Computed values

mBEEF run on cubic strontium titanate finished: volume = 12.0 Å³ per atom [observed: volume 11.91 Å³/atom (diffraction)]
DFT-PBEsol run on CoPt2 intermetallic in I4/mmm, no. 139 finished: volume = 13.7 Å³ per atom
DFT (r2SCAN) run on Ca3Cu6As3SbP2 in P31m, no. 157 finished: volume = 19.2 Å³ per atom
DFT (r2SCAN) run on SrCa2Zn2Ga7 intermetallic in R-3m, no. 166 finished: volume = 19.8 Å³ per atom
DFT (r2SCAN) run on Ti4C2PSe in P-6m2 finished: volume = 13.0 Å³ per atom
hybrid DFT (HSE06) run on Ca2IrZn6 intermetallic in P-3m1, no. 164 finished: volume = 18.4 Å³ per atom
PET-OMat-S (machine-learned potential) run on TiNbMoCo in Imm2 finished: volume = 15.3 Å³ per atom
DFT-PBEsol run on MgCd3Zn2Te4S2 in Cm finished: volume = 28.2 Å³ per atom
DFT-PBEsol run on MnCo intermetallic in Pm-3m, no. 221 finished: volume = 11.1 Å³ per atom
HSE06+D3 run on Li4H16AsP3C4O12 in P1, no. 1 finished: volume = 9.8 Å³ per atom
DFT (r2SCAN) run on TiCu2Al4 intermetallic in R3m, no. 160 finished: volume = 14.8 Å³ per atom
PET-OMAD-S+D3(BJ) (machine-learned potential) run on GaAl3As2SbP in Pm, no. 6 finished: volume = 22.9 Å³ per atom
DFT (r2SCAN) run on chromium copper telluride (Cr4CuTe8) in F-43m, no. 216 finished: volume = 26.3 Å³ per atom
DFT (r2SCAN) run on B2AsP in P-4m2 finished: volume = 12.6 Å³ per atom
DFT (r2SCAN) run on erbium cobalt carbide (ErCoC) in P42/mmc, no. 131 (remark: doubtful) finished: volume = 14.7 Å³ per atom
hybrid DFT (HSE06) run on Sc2Cu3 in I4/mmm finished: volume = 16.2 Å³ per atom